First-principles data

According to DFT (PBEsol), W2Ti2CuAl3 in P4mm has a DOS near EF (about ±0.2 eV) of 0.900 states/eV per atom, a Hill shear modulus of 52.10 GPa, a Hill Young's modulus EH of 141.0 GPa, a C11 of 194.8 GPa, a C12 of 161.1 GPa and a C13 of 122.3 GPa.
According to r2SCAN meta-GGA, NaAg3ZrSe4 in P-43m has a calculated VBM–CBM gap of 1.58 eV.
According to DFT (PBEsol), Mg2Ga3 in R-3m has a V/N of 18.7 Å³/atom.
At the MN15-L level, Rb3Al2GaBi3H3 in R3 shows a calculated VBM–CBM gap of 0.71 eV.
At the DFT (PBEsol) level, CuScSe2 in P4/mmm (remark: without LO-TO splitting) shows a highest optical phonon frequency at Γ of 251 cm^-1.
At the GW (G0W0@HSE06) level, Ba2InO3F in P4/nmm (+2% biaxial strain in the (001) plane) shows a calculated smallest direct gap of 4.882 eV.
In experiments on Cu2SnS3 (Cc), the volume is 20.06 Å³/atom (293 K, diffraction). According to r2SCAN meta-GGA, Cu2SnS3 (dicopper tin trisulfide) in Imm2 has a V/N of 20.0 Å³/atom.
According to DFT (PBEsol), Cr3WSb8 in P422 has a V/N of 19.9 Å³/atom.
Experimentally, BiInS3 (Pnma) has a band gap of 1.3 eV (film, 500 nm, optical absorption). At the r2SCAN meta-GGA level, BiInS3 in P2_1/m (+0.8% biaxial strain in the (010) plane) shows a calculated smallest direct gap of 1.997 eV.
At the HISS level, BaPb2V6O18 in C2 (+4.5% shear strain between [001] and [010]) shows a calculated VBM–CBM gap of 4.67 eV.
According to HSE06 hybrid DFT, BaSr2TiSn2O9 in P3m1 has a bulk elastic modulus of 173 GPa.
At the GLLB-SC level, CdHg2S2Se in C2 shows a conduction-band effective mass of 0.44 m_e.